DFT results

According to PBE+D4, ordered Mg₀.₅Cd₀.₅S (P3m1) (under uniaxial strain of +1.5% in the [11-20] direction) has a mean atomic volume of 23.8 Å^3/atom. At the r2SCAN level, PdNiGe₂ (Pmc2₁) shows a mean atomic volume of 14.7 Å^3/atom. At the PBE level, Ti3Ga (P4/mmm) shows a mean atomic volume of 16.6 Å^3/atom. When Ti3Ga (P63/mmc) is measured, the volume is 16.54 Å³/atom (diffraction). At the PBE level, TiPt₂NiSi₄ (Pm) shows a mean atomic volume of 14.9 Å^3/atom. At the PBE+D3(BJ) level, InBN2 (R3) shows a mean atomic volume of 12.4 Å^3/atom. At the PBEsol level, Na₄Mn₄PAs₃ (P4mm) (+0.8% equibiaxial strain in (100)) shows a mean atomic volume of 18.8 Å^3/atom. At the PBE level, HfMoN2 (P-6m2) shows a mean atomic volume of 11.1 Å^3/atom. According to PBE, TiNbSi₄ (F222) (under uniaxial strain of +0.8% in the [100] direction) has a mean atomic volume of 14.6 Å^3/atom. At the PBEsol+D3(BJ) level, Rb₃Au₃Sb₂ (R-3m) (under uniaxial strain of -0.75% in the [0001] direction) shows a mean atomic volume of 28.7 Å^3/atom. Measurements on unstrained Rb3Au3Sb2 (R-3m) find a volume of 32.49 Å³/atom (diffraction). According to PBEsol, 3R delafossite YCuO₂ (pressurized to 1.5 GPa) has a mean atomic volume of 14.9 Å^3/atom. At the MACE-MPA-0+D3(BJ) (machine-learned potential) level, Cs₃AgO (P6₃/mmc) shows a mean atomic volume of 37.8 Å^3/atom. According to GFN1-xTB (tight binding), In2GaAlN4 (P3m1) (at 3 GPa) has a mean atomic volume of 14.4 Å^3/atom. According to PET-OMat-S (machine-learned potential), cubic NiAs₂ has a mean atomic volume of 16.2 Å^3/atom. In the lab, it shows a volume of 16.01 Å³/atom (diffraction). At the PBEsol level, face-centered cubic Ta shows a mean atomic volume of 18.2 Å^3/atom. Experiment gives Ta (P-421m) a volume of 18.44 Å³/atom (295 K, diffraction). According to PBEsol, PtAu (R-3m) (+0.8% biaxial strain in the (0001) plane) has a mean atomic volume of 16.2 Å^3/atom. At the LDA level, PbSb₂S₂Te₂ (R3m) shows a mean atomic volume of 26.8 Å^3/atom.